We ran DFT-HSE06 on zinc blende aluminum monophosphide(1 1 0) (F4̄3m) (7.7 Å film) and found that its calculated smallest valence-to-conduction band gap at the same k-point is 2.540 eV. In the lab, bulk AlP (F-43m) shows a smallest direct gap of 3.6 eV (298 K).
When a free-standing 2D crystal of 2H-tungsten(IV) sulfide (3 layers) is calculated with HSE06@PBE, the calculated smallest valence-to-conduction band gap at the same k-point is 2.353 eV. Measurements on WS2 (P63/mmc) find a smallest direct gap of 1.97 eV (roughly, as the A exciton's energy, at an unstated temperature, by spectroscopic ellipsometry, on exfoliated multilayer flakes).
When lutetium disilicate(1 1 0) (C2/m) (5.3 Å film) is calculated with HSE06@PBE, the calculated smallest valence-to-conduction band gap at the same k-point is 5.370 eV. As measured, bulk Lu2Si2O7 (C2/m) has an optical gap of 7.15 eV (10 K, exciton peak in synchrotron VUV luminescence excitation).
We ran HSE06@PBE on CaH4CdO4 (P2/m) and found that its calculated smallest valence-to-conduction band gap at the same k-point is 4.366 eV.
We ran HSE06@PBE on a free-standing 2D crystal of ordered GaSe₀.₅S₀.₅ (P3̄m1) (3 layers) and found that its calculated smallest valence-to-conduction band gap at the same k-point is 2.387 eV.
When ordered Sn₀.₅Si₀.₅C(112̄0) (R3m) (10.0 Å film) is calculated with DFT-HSE06, the calculated smallest valence-to-conduction band gap at the same k-point is 1.406 eV.
We ran HSE06@PBE on ordered In₀.₅Ga₀.₅P(1 0 0) (Pmn2₁) (4.0 Å film) and found that its calculated smallest valence-to-conduction band gap at the same k-point is 2.696 eV. As measured, bulk In0.5Ga0.5P (alloy, F-43m) has a band gap of 1.9 eV (298 K, direct, random alloy (disordered Ga/In)).
We ran PBE0@PBE on the (110) surface of SiO2 (I-4) (18.8 Å film) and found that its calculated smallest valence-to-conduction band gap at the same k-point is 6.448 eV. Measurements on bulk SiO2 (P42/mnm) find an optical gap of 8.75 eV (single crystal, 290 K, optical absorption threshold).
When cadmium metastannate (C2/m) is calculated with PBE+D3, the calculated smallest valence-to-conduction band gap at the same k-point is 0.755 eV. Experimentally, CdSnO3 (Pnma) has a band gap of 3.0 eV (powder).
We ran DFT (LDA) on Bi2O2Se (I4/mmm) and found that its calculated smallest valence-to-conduction band gap at the same k-point is 1.309 eV.
We ran HSE06@PBE on zinc metaphosphate(0 0 1) (C2/c) (9.5 Å film) and found that its calculated smallest valence-to-conduction band gap at the same k-point is 4.345 eV.
When the (010) surface of Al4P3As (Cm) (5.9 Å film) is calculated with DFT-HSE06, the calculated smallest valence-to-conduction band gap at the same k-point is 0.990 eV.
When the (0001) surface of KMo3S3 (P63/m) (8.8 Å film) is calculated with DFT-HSE06, the calculated smallest valence-to-conduction band gap at the same k-point is 0.239 eV.
When niobia(0 1 0) (Pmmn) (19.3 Å film) is calculated with DFT-PBEsol, the calculated smallest valence-to-conduction band gap at the same k-point is 1.807 eV. Experiment gives bulk Nb2O5 (orthorhombic, Pbam) a band gap of 3.5 eV.
We ran HSE06@PBE on ordered Ga₀.₂Al₀.₈As(0 1 0) (Cm) (8.0 Å film) and found that its calculated smallest valence-to-conduction band gap at the same k-point is 2.134 eV.
When h-BN-type magnesium monoxide(101̄0) (9.1 Å film) is calculated with DFT-HSE06, the calculated smallest valence-to-conduction band gap at the same k-point is 4.453 eV. Measurements on bulk MgO (Fm-3m) find a band gap of 7.77 eV (reflectance).
When ordered ZnS₀.₅Te₀.₅(112̄0) (R3m) (4.0 Å film) is calculated with WC, the calculated smallest valence-to-conduction band gap at the same k-point is 2.895 eV.
We ran PBE+D4 on a free-standing 2D crystal of AsBi₂SbSeTe₅ (Pm) (2 layers) and found that its calculated smallest valence-to-conduction band gap at the same k-point is 0.471 eV.
When a free-standing 2D crystal of BiSb₃Te₆ (Pm) (1 layer) is calculated with DFT (LDA), the calculated smallest valence-to-conduction band gap at the same k-point is 0.904 eV. When bulk BiSb3Te6 (alloy, R-3m) is measured, the band gap is 0.17 eV (FTIR absorption edge).
When yttrium orthotantalate(1 0 0) (I4̄m2) (6.0 Å film) is calculated with DFT-HSE06, the calculated smallest valence-to-conduction band gap at the same k-point is 3.233 eV. In experiments on bulk YTaO4 (C2/c), the band gap is 5.0 eV (transmittance).
When rock salt sodium bromide(0 0 1) (Fm3̄m) (8.9 Å film) is calculated with DFT-PBE, the calculated smallest valence-to-conduction band gap at the same k-point is 4.324 eV. In the lab, bulk NaBr (Fm-3m) shows a band gap of 7.4 eV.
We ran GLLB-SC on a sheet of β-PbO (Pbcm) (1 layer) and found that its calculated smallest valence-to-conduction band gap at the same k-point is 5.070 eV. When bulk PbO (P4/nmm) is measured, the smallest direct gap is 2.84 eV (300 K, optical absorption).
We ran PBE0 on the (010) surface of AlNbO4 (Pbcn) (11.3 Å film) and found that its calculated smallest valence-to-conduction band gap at the same k-point is 5.107 eV.
We ran GLLB-SC on wurtzite aluminium arsenide(101̄0) (P6₃mc) (17.4 Å film) and found that its calculated smallest valence-to-conduction band gap at the same k-point is 2.896 eV. In the lab, bulk AlAs (F-43m) shows a smallest direct gap of 2.9 eV (300 K).
When a thin (110)-oriented layer of gallium monophosphide (about 10 Å thick, with As for the outermost P) is calculated with PBE0@PBE, the calculated smallest valence-to-conduction band gap at the same k-point is 2.891 eV.
We ran HSE06@PBE on S₆Sn₂Zr (C2/m) and found that its calculated smallest valence-to-conduction band gap at the same k-point is 1.704 eV.
We ran HSE06@PBE on the (0001) surface of In2S3 (R-3c) (5.8 Å film) and found that its calculated smallest valence-to-conduction band gap at the same k-point is 2.372 eV. When bulk In2S3 (β, I41/amd) is measured, the smallest direct gap is 2.03 eV (300 K, optical).
When ordered Cd₀.₈Zn₀.₂Te (Imm2) is calculated with DFT-r2SCAN, the calculated smallest valence-to-conduction band gap at the same k-point is 1.127 eV. In experiments on Cd0.8Zn0.2Te (alloy, F-43m), the optical gap is 1.57 eV (300 K, transmission cut-on energy, optical transmission).
When CuLiO(1 1 0) (I4/mmm) (18.1 Å film) is calculated with DFT-PBE, the calculated smallest valence-to-conduction band gap at the same k-point is 1.644 eV.
We ran HSE06@PBE on AlGaInP₃(1 1 0) (C222₁) (5.3 Å film) and found that its calculated smallest valence-to-conduction band gap at the same k-point is 1.748 eV.
When the (11-20) surface of GaAlNP (P3m1) (3.5 Å film) is calculated with DFT-HSE06, the calculated smallest valence-to-conduction band gap at the same k-point is 3.369 eV.
When Al₃O₆Sc(101̄0) (P3̄m1) (10.9 Å film) is calculated with DFT-HSE06, the calculated smallest valence-to-conduction band gap at the same k-point is 4.653 eV.